berthierite (FeSb2S4) (Pnma): theory against experiment

### Formation energy
| source | value | notes |
|---|---|---|
| DFT-PBEsol | -0.306 eV/atom | calculated |
| vdW-DF3-opt2 | -0.318 eV/atom | calculated |
| r2SCAN, corrected for spin-orbit coupling | -0.336 eV/atom | calculated |
| r2SCAN0 | -0.497 eV/atom | calculated |
| rev-vdW-DF2 | -0.308 eV/atom | calculated |
| DFT (LDA) | -0.337 eV/atom | calculated |
| DFT-HSE06 | -0.409 eV/atom | calculated |
| PBE+D3 | -0.323 eV/atom | calculated |
| HSEsol | -0.417 eV/atom | calculated |
| DFT-r2SCAN | -0.342 eV/atom | calculated |
| LAK | -0.351 eV/atom | calculated |
| PBE0 | -0.418 eV/atom | calculated |
| r2SCAN+D4 | -0.367 eV/atom | calculated |
| DFT-PBE | -0.223 eV/atom | calculated |
| expt. | -256.2 kJ/mol, or -0.3793 eV/atom | formation enthalpy, 298.15 K, critical compilation of equilibrium and calorimetric data |

### Debye temperature
| source | value | notes |
|---|---|---|
| DFT-HSE06 | 228 K | calculated |
| DFT-PBEsol | 306 K | calculated |
| DFT-r2SCAN | 250 K | calculated |
| HSEsol | 261 K | calculated |
| DFT-PBE | 273 K | calculated |
| rVV10 | 278 K | calculated |
| rev-vdW-DF2 | 295 K | calculated |
| r2SCANh | 243 K | calculated |
| PBE+U | 218 K | calculated |
| r2SCAN0 | 242 K | calculated |
| PBE0 | 231 K | calculated |
| vdW-DF3-opt2 | 298 K | calculated |
| DFT (LDA) | 313 K | calculated |
| r2SCAN+rVV10 | 270 K | calculated |
| expt. | 247 K | orthorhombic berthierite, ceramic, calorimetric, heat capacity below 6 K |